Calculated properties

According to r²SCAN, MnP-type ZrTe has a bulk modulus of 91 GPa.
At the r²SCAN level, CaNi₂Hg (Pmma, no. 51) shows a bulk modulus of 78 GPa.
At the r2SCAN+rVV10 level, the (0 0 1) surface plane of ScSe₃ (P2₁/m, no. 11) shows a work function of 5.9 eV.
At the the study of doping limits (r2SCAN, against HSE06's band edges) level, MgBeGe₂As₄ (I4̄, no. 82) shows a n-type doping limit below the conduction-band bottom of 0.062 eV and a p-type doping limit above the valence-band top of 0.36 eV.
At the r²SCAN level, the (0 0 1) surface plane of Li₈Cd (I4/mmm, no. 139) shows a work function of 3.1 eV.
At the r2SCAN+rVV10 level, Y₃IrO (Cmcm, no. 63) shows a formation energy of -1.7 eV/atom.
At the r2SCANh level, ordered CaGe₀.₉₃₇₅Si₀.₀₆₂₅N₂ (I4̄, no. 82) shows a volume of 13 Å³/atom.
At the r²SCAN level, Ti₅VFe₄ (P4/mmm, no. 123) shows a shear modulus of 99 GPa and a Young's modulus of 249 GPa.
According to r2SCAN+U, CoZr2O5 (Cmcm) has a volume of 14 Å³/atom.
According to r²SCAN, SrFeIrO6 (P312) (face: (0 0 1)) has a surface energy of the lowest termination of (001) of 0.75 J/m².
At the HSE level, LaCoO₃ (C2/c, no. 15) shows a volume of 11 Å³/atom. When it is measured, the volume is 11.11 Å³/atom (diffraction).
At the r2SCAN+rVV10 level, Ge3Te2S (P3m1) shows a bulk modulus of 39 GPa.